Simulation summary

[N12] PtCu₅ [P2/m]: atomic volume = 12 Å³/atom
[DFT-HSE06] Ga₂Se₂Te [I4₁md]: atomic volume = 30 Å³/atom; vs observed: volume = 28.26 Å³/atom (diffraction)